Calculations on ScLuY2S6 [#12] with B3LYP yield a theoretical band gap of 1.85 eV.

Calculations on RhAuGeS4 [#74] (-2.25% biaxial strain in the (100) plane) with hybrid DFT (HSE06) yield a theoretical band gap of 1.29 eV.

Calculations on NiCo [#51] (at 10 GPa) with PBEsol+DMFT yield a theoretical band gap of 0.00 eV.

With DFT (LDA), we obtain for TaZrSrBaO6 [#131] a theoretical band gap of 0.00 eV.

Calculations on Hg4MgSeTe4 [#160] (on the lattice of MgCd4SeTe4) with HLE17 yield a theoretical band gap of 0.00 eV.

As measured, Pd0.5Co0.5 (alloy) at ambient pressure has a band gap of 0 eV (metallic, no gap). With r2SCAN-L, we obtain for PdCo [#166] (at 10 GPa) a theoretical band gap of 0.00 eV.

With MS-PBEl, we obtain for In7Bi3As2Sb2 [R3m] a theoretical band gap of 0.00 eV.

With HSE06+D3(BJ), we obtain for TiHfSe4 [#15] (remark: doubtful: the cells may differ in a second way, such as a distortion that only some of them made, so their differences needn't come from the stated change) a theoretical band gap of 0.55 eV.

Calculations on C2H2Cl4 [#14] (at 1.5 GPa) with DFT (LDA) yield a theoretical band gap of 4.76 eV.

Calculations on SnGe4Si7 [#156] (+3% biaxial strain in the (0001) plane) with B1WC yield a theoretical band gap of 0.58 eV.

With hybrid DFT (HSE06), we obtain for Li2HPS4 [#1] (-1% uniaxial strain along [100]) a theoretical band gap of 3.69 eV.

With HSE12, we obtain for Au6In5Bi [R32] (+1.5% uniaxial strain along [1-100]) a theoretical band gap of 0.00 eV.

In the lab, Bi2O3 (α, monoclinic, P21/c) shows a band gap of 2.85 eV. With DFT (LDA), we obtain for epsilon-Bi2O3 [Pccn] a theoretical band gap of 2.26 eV.

Experiment gives NiTi (austenite, Pm-3m) at ambient pressure a band gap of 0 eV (metallic, no gap). Calculations on B2 NiTi [Pm-3m] (at 16 GPa) with BEEF-vdW yield a theoretical band gap of 0.00 eV.

Calculations on TiV2N [P4/nmm] with PBEsol+DMFT yield a theoretical band gap of 0.00 eV.

Calculations on Al3Co3MoTi [#115] with DFT-PBEsol yield a theoretical band gap of 0.00 eV.

With DD-r2SCANH, we obtain for Sc2MgSe2S2 [#5] a theoretical band gap of 3.80 eV.

In the lab, InAs0.50Sb0.50 (alloy, zinc blende, F-43m) shows a band gap of 0.11 eV (film, 5 K, magneto-infrared transmission). Calculations on In2SbAs [#187] (at 3 GPa) with hybrid DFT (HSE06) yield a theoretical band gap of 0.00 eV.

With HSE06@PBE, we obtain for AlY3O6 [#146] (at 6 GPa) a theoretical band gap of 6.49 eV.

With BEEF-vdW, we obtain for AgTiGe2 [#129] (on the lattice of HfAgGe2) a theoretical band gap of 0.00 eV.

As measured, SnO2 (P42/mnm) has a band gap of 3.6 eV (n-type). Calculations on tetragonal rutile SnO2 with DFT-PBEsol yield a theoretical band gap of 0.92 eV.

Calculations on Hg2K2STeSe [#8] with hybrid DFT (HSE06) yield a theoretical band gap of 1.35 eV.

With hybrid DFT (HSE06), we obtain for PdSnTe3Se [#156] (+1.5% biaxial strain in the (0001) plane) a theoretical band gap of 0.00 eV.

With Hartree-Fock, we obtain for AlIn2PAs2 [#6] (+2% uniaxial strain along [001]) a theoretical band gap of 6.74 eV.